{"compound": "Ag2MgInTe4", "space_group": "I-4", "method": "r2SCAN+rVV10", "plasma frequency ω_p [eV]": 2.46, "rms Fermi velocity ⟨v_F²⟩^(1/2) [×10⁵ m/s]": 3.62, "bulk resistivity × electron mean free path [×10⁻¹⁶ Ω m²]": 30.9, "lowest plasma frequency ω_p [eV]": 2.44, "largest principal plasma frequency [eV]": 2.48, "resistivity scaling figure of merit ρλ for the best axis [×10⁻¹⁶ Ω m²]": 30.5}
{"compound": "Sc4O4Se3", "space_group": "Amm2", "method": "r²SCAN", "ΔE_f [eV atom⁻¹]": -2.9}
{"compound": "cubic perovskite rubidium magnesium fluoride", "space_group": "No. 221", "method": "r2SCAN shifted to the HSE06 gap", "long-wavelength index of refraction": 1.45, "ε_∞": 2.11, "index of refraction at 589 nm": 1.46, "Abbe number V_d": 120, "lowest photon energy with direct absorption coefficient α_dir ≥ 1 μm⁻¹ [eV]": 9.74, "calculated absorption onset energy minus bandgap [eV]": 0.13}
{"compound": "ZnV2O6", "space_group": "Pbcn", "method": "GW (G₀W₀@r2SCAN)", "calculated bandgap energy [eV]": 3.4, "measured": "ZnV2O6 (C2/m): band gap 2.09 eV (powder, diffuse reflectance)"}
{"compound": "trigonal ZnRbSbBr6", "space_group": "No. 149", "method": "r2SCAN+rVV10", "DOS effective mass m_d* of the conduction band [mₑ]": 2.1, "electron effective density of states (Nc) at 300 K [cm^-3]": 7.5e+19, "splitting between the lowest and second-lowest conduction bands [eV]": 0.23, "hole effective mass [mₑ]": 13, "m_h* (DOS) [mₑ]": 20, "300 K effective density of valence-band states N_V [cm^-3]": 2.2e+21}
{"compound": "monoclinic CuNa2Cl4", "space_group": "No. 12", "method": "r2SCAN+U", "volume per atom [Å³ per atom]": 24}
{"compound": "tetragonal BeZnSi2N4", "space_group": "No. 82", "method": "r2SCAN shifted to the HSE06 gap", "long-wavelength index of refraction": 2.09, "ε_∞": 4.37, "index of refraction at 589 nm": 2.13, "long-wavelength Δn": 0.002, "birefringence at a wavelength of 589 nm": 0.001, "Abbe number V_d": 46}
{"compound": "orthorhombic V2CdBaO7", "space_group": "No. 62", "method": "r²SCAN", "Ba 5p orbital occupancy per atom": 5.9, "occupied Ba 5p band centre relative to the VBM [eV]": -9.88, "Cd 4d orbital occupancy per atom": 9.9, "occupied Cd 4d band centre relative to the VBM [eV]": -6.15, "V 3d orbital occupancy per atom": 3.0, "occupied V 3d band centre relative to the VBM [eV]": -2.92}